Computed values

Compound; Symmetry; Case; expt.; Theory; Remark; Volume [Å³ per atom]
PbSi2; P3m1; -; -; LDA; -; 24.7
Na2CaSnO4; C2/m; +0.8% biaxial strain in the (010) plane; -; PBEsol; -; 12.9
Ru3Ir; Pmm2; -0.75% biaxial strain in the (010) plane; -; PBEsol; -; 13.3
VTiNbO6; Cm; +3% biaxial strain in the (001) plane; -; PBE; -; 12.0
cubic perovskite strontium hafnate; -; at 6 GPa; -; LDA; -; 13.0
MgAl2ZrO6; P4/mmm; -; -; PBEsol; -; 9.5
lithium metasilicate; Cmc21; -1.6% biaxial strain in the (100) plane; unstrained Li2SiO3 (Cmc21): volume 9.83 Å³/atom (298 K, diffraction); rigid-ion Morse (force field); -; 9.8
Ga2AlAs3; Imm2; -; -; r²SCAN; -; 22.9
BiSbGa2Te6; Pm; -1.5% uniaxial strain along [010]; -; PBE+D3(BJ); -; 28.9
WSSe; P-6m2; -; -; GFN1-xTB (tight binding); -; 17.9
SnPbGe2; P-4m2; -; -; MACE-MPA-0 (machine-learned potential); -; 30.3
NbTi3Ge4; Pmmm; -; -; PBE; -; 16.6
SbTe4; P4/mcc; -; -; PET-OMat-S (machine-learned potential); -; 34.1
ordered InP0.5Sb0.5; R3m; +1% biaxial strain in the (0001) plane; -; PBE; -; 31.8
CdZnSeS; Pmm2; -2% biaxial strain in the (001) plane; -; r²SCAN; -; 23.6
coloradoite (mercury telluride); -; -; volume 33.70 Å³/atom (diffraction); r²SCAN; -; 35.5
MnOTe; Imm2; +1% biaxial strain in the (001) plane; -; PBEsol; -; 19.1
Sc4YAl2N7; R3m; at 4 GPa; -; PET-OMAD-S (machine-learned potential); -; 10.6
H2InFeO4; Pm; -; -; PBE; not the ground state; 9.6
α-cristobalite-like CO2; P41212; -; CO2 (Pa-3): volume 14.82 Å³/atom (150 K, diffraction); PET-OMAD-S+D3(BJ) (machine-learned potential); -; 7.4
InTe; C2/m; +1.5% biaxial strain in the (001) plane; unstrained InTe (Fm-3m): volume 29.22 Å³/atom (diffraction); PBE+D3; doubtful: it relaxed to a cell whose proportions differ from the given one's by over 8%; 33.1
Pb6OTe5; C2/m; +2.4% biaxial strain in the (001) plane; -; PET-OMat-S (machine-learned potential); -; 34.8
TiTa; Cmmm; +2.4% uniaxial strain along [100]; -; EAM (force field); -; 17.9
ordered Ta0.25Nb0.75W; Cmmm; -; -; r²SCAN; -; 16.8
AuAg; Pm-3m; -; -; vdW-DF; -; 18.9
C15 NaAu2; -; at 7.5 GPa; NaAu2 (Fd-3m) at ambient pressure: volume 20.16 Å³/atom (diffraction); PET-MAD-S 1.6 (machine-learned potential); -; 18.7
LaFeS3; R3m; at 6 GPa; -; MACE-MPA-0 (machine-learned potential); -; 18.7
Pb4CGe3; Amm2; -; -; LDA; -; 26.0
HfRhGe; P-62m; -1% biaxial strain in the (0001) plane; -; r²SCAN; -; 16.1
galena (PbS); Fm-3m; +2.4% uniaxial strain along [111]; unstrained PbS (Fm-3m): volume 25.98 Å³/atom (200 K, diffraction); PET-MAD-S 1.6 (machine-learned potential); -; 26.9
Ti2CN; R-3m; +3% biaxial strain in the (0001) plane; -; PET-OMAD-S (machine-learned potential); -; 10.0
tetragonal calcium titanate perovskite; -; -; volume 11.76 Å³/atom (298 K, diffraction); CHGNet 0.3.0 (machine-learned potential); -; 11.5